[r2SCAN+rVV10] Sr2ZnO2Br2 (I4/mmm): modulus of rigidity = 32 GPa, modulus of elasticity = 80 GPa
[r2SCAN+rVV10] CrTcI7 (P42/m): magnetic moment per atom = 0.00 μB per atom
[HSE06] Rb2MgGeTe4 (I-42m, tetragonal): calculated lowest direct bandgap = 1.67 eV
[r2SCAN] Mg3Sn2P4Te (P1, triclinic): volume = 26.5 Å³ per atom
[r2SCAN] lithium lanthanum technetium oxide (LiLaTc2O6) (R-3, rhombohedral): calculated density = 6.25 g/cm^3, formation energy with respect to competing phases = 33 meV per atom, cohesive energy = 5.80 eV/atom
[r2SCAN+rVV10] nickel hydrogencyanamide (Pnnm, orthorhombic): volume = 9.8 Å³ per atom [measured: volume 10.16 Å³/atom (293 K, diffraction)]
[r2SCAN] Lu4P2S3 (Cm): modulus of rigidity = 48 GPa, modulus of elasticity = 116 GPa
[r2SCAN] scandium gold germanide (ScAuGe) (P63mc, hexagonal): Au Bader charge = -1.26 e
[r2SCAN+U] cesium lithium manganese oxide (Cs3Li2Mn2O8) (Cm, monoclinic) (remark: the magnetic order is undecided): magnetic moment per atom = 0.20 μB per atom
[HSE06] rubidium tetrafluoroaluminate (P4/mmm, tetragonal): calculated band gap = 9.41 eV
[r2SCAN+rVV10] RbHgAs (P63/mmc): E_f = -0.45 eV/atom
[r2SCAN+D4] (C12H8Cl)Cl (P-1, triclinic): E_f = 0.04 eV/atom
[DD-RSH-CAM with spin-orbit coupling] Ruddlesden–Popper Cs2SnI2Cl2 (I4/mmm): calculated band gap = 2.59 eV [measured: optical gap 2.62 eV]
[r2SCAN+U] cesium nickel iron fluoride (CsNiFeF6) (P-4m2, tetragonal): volume = 15.6 Å³ per atom
[r2SCAN+rVV10] intermetallic LiPt2Zn (I4/mmm, tetragonal): K_0 = 156 GPa
[r2SCAN+rVV10] thallium cadmium fluoride (Pnma, orthorhombic): E_f = -2.25 eV/atom